[DFT-PBEsol] Lu3Mn3Ga2Si (P-6), -1% biaxial strain in the (0001) plane: volume = 17.1 Å³/atom; vs experiment: unstrained Lu3Mn3Ga2Si (P-62m): volume 18.78 Å³/atom (diffraction)
[PET-OMat-S (machine-learned potential)] Mo3Ag (Pm-3n, cubic): volume = 16.0 Å³/atom
[DFT-PBEsol] MgSnO2 (P3m1, trigonal): volume = 14.6 Å³/atom
[EAM (force field)] TiWCo6 (P4/mmm, tetragonal), (001)-plane biaxial strain: +0.75%: volume = 12.5 Å³/atom
[DFT-PBE] Sn3GeSi2N8 (C2): volume = 12.7 Å³/atom
[r2SCAN+rVV10] HfZrCN (P3m1, trigonal): volume = 12.2 Å³/atom
[DFT-PBEsol] MnCoNi (P3m1, trigonal), (0001)-plane biaxial strain: +1.5%: volume = 10.4 Å³/atom
[DFT-PBE] rocksalt InSe: volume = 25.9 Å³/atom
[DFT (LDA)] hexagonal close-packed Pd, at 6 GPa: volume = 13.9 Å³/atom; vs experiment: Pd (Fm-3m) at ambient pressure: volume 14.75 Å³/atom (diffraction)
[DFT-PBE] ordered W0.5Mo0.5N (P-3m1, trigonal), (0001)-plane biaxial strain: -0.5%: volume = 10.1 Å³/atom
[DFT-r2SCAN] Hf3Nb2O10 (I4/mmm): volume = 10.5 Å³/atom
[DFT-PBEsol] MnFeCr4S8 (F-43m, cubic) (remark: not the ground state): volume = 17.3 Å³/atom